At the DFT-PBE level, a 2D form of CrS2 shows a D(E) averaged from about 0.2 eV below to about 0.2 eV above EF of 0.849 states/eV per atom, a spin polarization ratio near the Fermi energy of 92.59 %, an average in-plane Young's modulus of the sheet of 58.38 N/m and a largest local spin magnetic moment μ_spin of 2.144 μB.
At the PET-MAD-S 1.6 (machine-learned potential) level, W2Mo (space group P-3m1, no. 164) (+0.75% biaxial strain in the (0001) plane) shows a mean atomic volume of 16.0 Å³/atom.
According to DFT-PBEsol, orthorhombic NaOH has a me* of 0.47 m0.
At the DFT-PBEsol level, GeSi5C2 (space group R3m) (-1% biaxial strain in the (0001) plane) shows a mean atomic volume of 14.1 Å³/atom.
According to DFT-PBE, W3MoO12 (space group P4, no. 75) (remark: doubtful) has a harmonic average of the effective mass of holes over crystal directions of 2.541 m0.
According to optB88-vdW, HfSn2S3Se3 (space group Cm, no. 8) has a harmonic average of the effective mass of holes over crystal directions of 0.629 m0.
According to MACE-MPA-0+D3(BJ) (machine-learned potential), Sc2BiAlO6 (space group R3, no. 146) has a C44 of 63.08 GPa, a Poisson's ratio νH in the Hill approximation of 0.327, a longitudinal wave velocity of the polycrystalline aggregate of 6.457 km/s, a vt (polycrystal) of 3.272 km/s and a ΘD (elastic) of 476.8 K.
At the PET-OMat-S (machine-learned potential) level, PbVO2Se (space group P4/mmm, no. 123) shows a lowest zone-center optical phonon frequency (negative if imaginary) of -260.6 cm⁻¹.
At the DFT-PBE level, MnHfF6 (space group Fm-3m, no. 225) shows a largest local spin magnetic moment μ_spin of 4.233 μB.
At the DFT-r2SCAN level, IrMoO5 (space group Amm2, no. 38) (+3.6% biaxial strain in the (001) plane) shows a mean atomic volume of 13.8 Å³/atom.
At the DFT-PBEsol level, SiGe (space group Pmma, no. 51) (+5.4% shear strain between [010] and [100]) shows a lowest zone-center optical phonon frequency (negative if imaginary) of 92.62 cm⁻¹.
According to DFT-PBE, Zn2GeSiN4 (space group Pc, no. 7) (-1% uniaxial strain along [001]) has a calculated direct band gap of 2.713 eV.
According to DFT-PBEsol, InNaO (space group P4/mmm, no. 123) (+1% biaxial strain in the (001) plane) has a calculated energy band gap of 0.00 eV.
According to MACE-MPA-0 (machine-learned potential), a 2D form of Fe2SeTe has a ΔHf of -0.15 eV per atom.
At the rVV10 level, Al3B3N4As2 (space group P3m1, no. 156) (on the lattice of Al3B3N4P2) shows a D(E) averaged from about 0.4 eV below to about 0.4 eV above EF of 0.126 states/eV per atom.
According to revPBE, Ru2PS (space group Pmm2) has a D(E) averaged from about 0.2 eV below to about 0.2 eV above EF of 0.576 states/eV per atom and a mean Fermi velocity ⟨vF⟩ of 3.294 10⁵ m/s.
At the MACE-MPA-0 (machine-learned potential) level, HfSiC2 (space group P63mc) (remark: doubtful: it relaxed to a cell whose proportions differ from the given one's by over 8%) shows a lowest zone-center optical phonon frequency (negative if imaginary) of 57.87 cm⁻¹.
At the DFT-PBEsol level, LaH3O3 (space group P6_3, no. 173) shows a density of 4.633 g/cc, an average nearest-neighbor distance ⟨dNN⟩ of 1.199 Å, an a-axis lattice constant of 6.436 Å, a cell parameter along the c axis of 3.796 Å and a ⟨d⟩ from the La site to its 12 NNs of 2.599 Å. In the lab, LaH3O3 (hexagonal, P63/m) shows a density of 4453 kg/m³.
At the r²SCAN+rVV10 level, TiMo3S4Se4 (space group Pmm2) (+3% biaxial strain in the (010) plane) shows an E_strained − E_unstrained of 23.59 meV atom⁻¹ and a direction-averaged in-plane stress σip (positive for tension) of 6.336 GPa.
At the rSCAN level, ZrTiN2 (space group Pmmn, no. 59) shows a D(E) averaged from about 0.2 eV below to about 0.2 eV above EF of 0.383 states/eV per atom.
At the PET-MAD-S 1.6 (machine-learned potential) level, ZnBi (space group Pbca, no. 61) (+1.5% biaxial strain in the (001) plane) shows a mean atomic volume of 27.3 Å³/atom. Measurements on unstrained ZnBi (P63mc) find a volume of 33.44 Å³/atom (diffraction).
According to WC, HfZrO4 (space group P-4m2, no. 115) (+1.6% uniaxial strain along [110], other dimensions held) has a me* of 0.85 m0.
At the DFT (LDA) level, WMoO6 (space group P6/mmm, no. 191) shows a calculated direct band gap of 0.215 eV.
According to DFT-r2SCAN, NiAs-type TiAs (+0.8% biaxial strain in the (0001) plane) has a D(E) averaged from about 0.2 eV below to about 0.2 eV above EF of 0.748 states/eV per atom, a mean Fermi velocity ⟨vF⟩ of 3.122 10⁵ m/s, an E_strained − E_unstrained of 1.159 meV atom⁻¹ and a direction-averaged in-plane stress σip (positive for tension) of 1.217 GPa.